DFT results

With PBE, we obtain for As2MgRh in R3m a DOS near EF (about ±0.2 eV) of 0.578 states/eV per atom and an average Fermi velocity of 4.566 10⁵ m/s.
With LDA+SOC, we obtain for CdSiTe2 in P-6m2 a computed bandgap energy of 0.0 eV.
Calculations on CdIn2Se2Te2 in C2 (uniaxial [100] strain of -3%) with LDA yield a cell volume per atom of 30 A^3/atom.
Calculations on MoSe4V in P-6m2 with PBE (remark: doubtful: it includes the strain energy of another functional's geometry) yield an E_form of -0.7 eV atom⁻¹.
With MACE-MPA-0 (machine-learned potential), we obtain for ordered Hg0.5Zn0.5S0.5Te0.5 in R3m (remark: without LO-TO splitting) a highest phonon wavenumber at q = 0 (without LO–TO splitting) of 222 cm-1.
With MACE-MPA-0 (machine-learned potential), we obtain for an ultrathin sheet of Sb2Se2Te (isotropic in-plane strain of -1.5%) (remark: without LO-TO splitting) a highest phonon wavenumber at q = 0 (without LO–TO splitting) of 201 cm-1.
With PBEsol, we obtain for GaLu3O6 in Cm a softest optical mode frequency at q = 0 (negative if unstable) of 57.15 cm-1.
With HSEsol, we obtain for AlO4V in Cmmm (in the GaVO4 lattice) a computed direct band gap of 1.538 eV.
Calculations on InGaAlSb3 in Cm with r²SCAN yield an E_form of -0.2 eV atom⁻¹.
With r²SCAN, we obtain for Mg3Sr in P6_3/mmc a cell volume per atom of 30 A^3/atom.
Calculations on Ca2CoGe2O7 in P-42_1m with PBE+U yield a length of lattice vector a of 8.055 angstrom and a lattice parameter c of 5.228 angstrom.
Calculations on Cu2GaO4Sc in P-3m1 (3 GPa) with PBEsol yield a relative volume change of -1.975 %.
Calculations on cubic KNbO3 with PBEsol yield an E_form of -2.6 eV atom⁻¹. In the lab, KNbO3 (orthorhombic perovskite, Amm2) shows a formation enthalpy of -1336 kJ/mol (powder, 298 K, oxide melt solution calorimetry with thermochemical cycle).
With r²SCAN, we obtain for CoNi3Si8 in Pmmm (at 10 GPa) (remark: doubtful) a DOS near EF (about ±0.4 eV) of 0.126 states/eV per atom.
With LDA, we obtain for Ba4PbSn5O15 in P4/mmm (+2.25% shear strain between [100] and [001]) a computed bandgap energy of 1.2 eV.
Calculations on MgMnO2 in P4/mmm with MACE-MPA-0 (machine-learned potential) (remark: not the ground state) yield a cell volume per atom of 11 A^3/atom.
Calculations on Cr2Te3 in R-3 with PBEsol yield a net magnetization of 0.0 μ_B/atom. As measured, CrTe1.5 (alloy, P-31c) has a saturation moment per atom of 0.72 μB (5 K, magnetisation isotherm).
Calculations on ordered In0.25Ga0.75Se0.5S0.5 in P3m1 (+2% biaxial strain parallel to (0001)) with LDA yield a cell volume per atom of 24 A^3/atom.
With PBE, we obtain for O6Sn5Zn in Cm a ⟨dNN⟩ (Zn site, 4-fold coordination) of 2.020 angstrom.
With HSE06, we obtain for O2Sr in I4/mmm a computed bandgap energy of 4.7 eV.
With r²SCAN, we obtain for C3Ta2V in P-3m1 a DOS near EF (about ±0.2 eV) of 0.400 states/eV per atom.
With SCAN, we obtain for Nb3CN2 in Pmmn (-3% biaxial strain in the (001) plane) a DOS near EF (about ±0.4 eV) of 0.431 states/eV per atom, an energy difference ΔE with respect to the unstrained lattice of 33.29 meV atom⁻¹ and an average in-plane stress (tensile positive) of -16.46 GPa.
Calculations on an ultrathin sheet of InSe (isotropic in-plane strain of +2.4%) with vdW-DF-C09 yield an energy difference ΔE with respect to the unstrained lattice of 8.627 meV atom⁻¹ and an average in-plane stress σ2D (+ tensile, − compressive) of 1.547 N/m.
Calculations on Al3AsGa3P5 in P3m1 (-0.5% biaxial strain parallel to (0001)) with PBEsol yield an orientationally averaged effective hole mass (harmonic average) of 0.341 m0, an energy difference ΔE with respect to the unstrained lattice of 0.674 meV atom⁻¹ and an average in-plane stress (tensile positive) of -0.964 GPa.
With PBEsol, we obtain for BaO9Sr2Ti3 in P4/mmm (uniaxial [110] strain of +3%) a length of lattice vector a of 3.969 angstrom, a lattice parameter c of 11.68 angstrom, a crystallographic density Dx of 5.419 g/cm3, a mean nearest-neighbor separation of 2.118 angstrom, a shortest Ba–neighbor distance in the first coordination shell of 2.756 angstrom and a longest Ba bond length in the first coordination shell of 2.856 angstrom.
Calculations on Hf2N4NbTi in Cmmm with PBE (remark: doubtful: it includes the strain energy of another functional's geometry) yield an E_form of -1.6 eV atom⁻¹.
Calculations on AsGa2InN2 in Imm2 with PET-MAD-S 1.6 (machine-learned potential) yield a cell volume per atom of 16 A^3/atom.
With HSE06@PBE, we obtain for ordered Na0.5Li0.5Ta0.5Nb0.5O3 in C2 (uniaxial [001] strain of -1.5%) a computed direct band gap of 5.925 eV.
With rVV10, we obtain for HfTaN2 in P-6m2 a DOS near EF (about ±0.2 eV) of 0.334 states/eV per atom.
With SevenNet-0 (machine-learned potential), we obtain for Sr2HfTiO6 in P4/mcc a cell volume per atom of 13 A^3/atom.
With HSE06, we obtain for PbBr2 in P63mc a computed bandgap energy of 3.4 eV. Experimentally, PbBr2 (Pnma) has an optical gap of 3.93 eV (8 K, two-photon excitation spectroscopy).
With r²SCAN, we obtain for Hf3O8Sn in P-4m2 (6 GPa) a relative volume change of -2.923 %.